formula  space group  case  method  volume [Å³/atom]  experiment
rhombohedral RuPbP₂  R3m  at 8 GPa  PBEsol  20.1  -
rhombohedral AlBN₂  R3m  -  MACE-MPA-0 (machine-learned potential)  8.3  -
monoclinic Al₄SnCuO₈  C2/m  -  PBEsol  10.3  -
HfFeH2  Cmmm  -  MACE-MPA-0 (machine-learned potential)  8.7  -
Y2GaP3  P-6m2  -  LDA  20.2  -
monoclinic AgIn₂Au₃  C2/m  at 6 GPa  PET-OMAD-S (machine-learned potential)  17.7  -
wurtzite gallium phosphide  -  -0.75% biaxial strain in the (0001) plane  GFN1-xTB (tight binding)  22.3  unstrained GaP (F-43m): volume 20.24 Å³/atom (diffraction)
TiNbAl2  Cmmm  -  MACE-MPA-0 (machine-learned potential)  16.5  -
cubic AlZn  Pm-3m  -  r²SCAN  15.5  -
tetragonal VWCrO₆  P-42₁m  -  PBEsol  10.3  -
rhombohedral InScO₃  R32  -1.5% biaxial strain in the (0001) plane  RPBE  12.8  -
cubic calcium disilicide  P4₁32  -  r²SCAN  21.4  CaSi2 (P-3m1): volume 22.25 Å³/atom (diffraction)